ordered Zr0.5Ti0.5CrGe (P-62m) by DFT-r2SCAN -> bulk modulus 123 GPa
CsNaPdTe2 (Cmc2_1) by r2SCAN+rVV10 -> bulk modulus 20 GPa
F13Ge2NSc2 (P-1) by r2SCAN+rVV10 -> bulk modulus 36 GPa
AuBa6Hf4O18Sc (Immm) by DFT-r2SCAN -> bulk modulus 158 GPa
Be2Ni (P-3m1) by DFT-PBEsol -> bulk modulus 174 GPa
CrF6Xe (P2_1/c) by r2SCAN+U+rVV10 -> bulk modulus 17 GPa
Fe2O5V (Cc) by r2SCAN+U -> bulk modulus 197 GPa
Ag3HO8Se2 (Cc) by DFT-r2SCAN -> bulk modulus 31 GPa
InMnMoO4 (Imma) by r2SCAN+U -> bulk modulus 153 GPa
AuCoPd6S4Se4 (P-4) by DFT-PBEsol -> bulk modulus 115 GPa
Rb2Pt3TiI6Cl6 (P-1) by DFT-r2SCAN -> bulk modulus 12 GPa
MoF3 (R-3c) by r2SCAN+U+rVV10 -> bulk modulus 37 GPa
BiF6RbTl (P2_1/c) by DFT-r2SCAN -> bulk modulus 31 GPa
ordered ZrI1.5Br0.5 (Pmn2_1) by r2SCAN+rVV10 -> bulk modulus 27 GPa
MgO3Te (Pbca) by r2SCAN+rVV10 -> bulk modulus 61 GPa
NO3P2ScTh3 (Imm2) by DFT-r2SCAN -> bulk modulus 116 GPa
IrNi (P4/mmm) by DFT-r2SCAN -> bulk modulus 283 GPa
SrCuO2 (P42/mmc) by r2SCAN+U -> bulk modulus 125 GPa
Bi2Se3 (P6_3/m) by r2SCAN+rVV10 -> bulk modulus 28 GPa [experimental value: Bi2Se3 (R-3m): bulk modulus = 32.9 GPa (powder, equation-of-state fit)]
C2Ca2CrN2Zr (P6_3/mmc) by DFT-r2SCAN -> bulk modulus 157 GPa
AsB3O6 (R3) by DFT-r2SCAN -> bulk modulus 28 GPa
Li2CaB6Te2 (Aea2) by r2SCAN+rVV10 -> bulk modulus 42 GPa
Mg3MnO4 (R-3m) by DFT-r2SCAN -> bulk modulus 165 GPa
Cu2ZnO4 (P2/c) by DFT-r2SCAN -> bulk modulus 79 GPa